Computed values

Formula  Space group  Case  Functional  Remark  Result  experimental value
CoNiSi4  R-3m  -2.4% uniaxial strain along [0001]  GGA-PBEsol  -  density of states N(E) averaged over approximately E_F ± 0.4 eV 0.220 states/eV per atom  -
rutile FeF2  P42/mnm  +1% uniaxial strain along [001], other dimensions held  r2SCAN0  -  magnetic moment 0.0 μ_B/atom  FeF2 (amorphous): saturation moment per atom 1.3 μB (film, approximate; saturated at high field, below 21 K, magnetization)
RbMnTe2  I-4m2  -  LDA  -  V/N 31 A^3/atom  -
stannite CFTS  -  uniaxial strain ε = +4.5% along [110]  GGA-PBE  -  V/N 20 A^3/atom  unstrained Cu2FeSnS4 (I-42m): volume 19.91 Å³/atom (diffraction)
La2Pb  P63/mmc, no. 194  -  PET-OMat-S (machine-learned potential)  -  softest optical mode frequency at q = 0 (negative if unstable) 50.86 1/cm  -
CdAl3  P-6m2  -  r²SCAN  -  Voigt–Reuss–Hill shear modulus 27.52 GPa; aggregate Young's modulus Y (VRH) 73.86 GPa; C11 113.9 GPa; C12 60.70 GPa; C13 60.83 GPa; C33 107.9 GPa  -
InGaS2  P-6m2  -  HSE06  -  computed energy gap 1.9 eV  -
GaBP2  P3m1  -  GLLB-SC  -  m_e* 0.32 m₀  -
WMoGe2Si2  P4/mmm  -  GGA-PBEsol  without LO-TO splitting  ω_max(Γ) 420 1/cm  -
sodium thioantimonate  I-43m, no. 217  external pressure of 0.5 GPa  GGA-PBE  -  hole effective mass m_h* harmonically averaged over directions 0.974 m₀  -
PZT 50/50  P4/mmm, no. 123  external pressure of 5 GPa  CHGNet 0.3.0 (machine-learned potential)  without LO-TO splitting  ω_max(Γ) 814 1/cm  -
tungsten triselenide  P4/ncc, no. 130  -  revTPSS  -  m_e* 0.39 m₀  -
KNbSe3  R3m, no. 160  -  MACE-MPA-0+D3(BJ) (machine-learned potential)  without LO-TO splitting  ω_max(Γ) 220 1/cm  -
magnesiochromite (magnesium chromite)  -  -  GGA-PBE  not the ground state  largest local spin magnetic moment μ_spin 2.453 μB  ordered moment 2.63 μB (for Cr, 4.2 K)
indium monosulfide  I4/mcm, no. 140  -  LDA  -  ΔH_f -0.5 eV per atom  InS (Pnnm): formation enthalpy -33 kcal/mol, or -0.716 eV/atom (298 K)
CdZnGa4O8  F-43m, no. 216  external pressure of 5 GPa  GFN1-xTB (tight binding)  -  V/N 11 A^3/atom  -
CdZn5O6  P3m1, no. 156  -  GGA-PBE  -  V/N 13 A^3/atom  -
HgNiF4  P21/c, no. 14  -  r²SCAN  -  magnetic moment 0.0 μ_B/atom  -
Al2PAs  R-3m, no. 166  -  GGA-PBE  -  V/N 17 A^3/atom  -
CdPbZr2S6  Pmm2, no. 25  -  PET-MAD-S 1.6 (machine-learned potential)  without LO-TO splitting  ω_max(Γ) 396 1/cm  -
BiIn3O6  R3, no. 146  (0001) in-plane biaxial strain of +2%  GGA-PBEsol  -  computed energy gap 1.6 eV  -
LaYAl2O6  P-3m1  -  GGA-PBEsol  -  bulk modulus 168 GPa  -
dimolybdenum nitride  P63/mmc, no. 194  -  RPBE  -  density of states N(E) averaged over approximately E_F ± 0.2 eV 0.819 states/eV per atom  -
C3Si  P-4m2, no. 115  -  PET-OMAD-S (machine-learned potential)  -  V/N 8 A^3/atom  -